Computed values

## M'-type terbium tantalate
HSE06 results
remark: 4f levels left out
calculated band-gap energy: 5.7 eV
expt.: TbTaO4 (C2/c): band gap 4.0 eV (optical transmittance)

## sodium scandium titanium oxide (NaScTiO4) in #62
HSE06 results
calculated band-gap energy: 4.1 eV

## silver zinc indium sulfide (Ag2ZnIn2S5) in #122
DD-r2SCANH with spin-orbit coupling results
calculated band-gap energy: 2.0 eV

## Al35SiAs18P18 in #6
r2SCANh results
calculated band-gap energy: 0.0 eV

## barium gold scandium oxide (Ba2AuScO4) in #123
HSE06 results
calculated band-gap energy: 3.0 eV

## LaTe3 in Cmcm
vdW-DF-cx results
calculated band-gap energy: 0.0 eV
expt.: band gap 0 eV (a metal, no gap)

## silver zinc indium oxide (AgZn2InO4) in #121
HSE06 results
calculated band-gap energy: 1.2 eV

## Al16Cu15NaSe24S8 in #1
B3LYP results
calculated band-gap energy: 2.7 eV

## Y2HfN in Immm
r²SCAN results
calculated band-gap energy: 0.0 eV

## WAg8Sb7S8 in #8
HSE06 results
calculated band-gap energy: 0.8 eV

## elpasolite YNaCs2Br6
G0W0 with spin-orbit coupling results
calculated band-gap energy: 7.1 eV

## Sm3Si6N11 in #100
HSE06 results
remark: 4f levels left out
calculated band-gap energy: 4.2 eV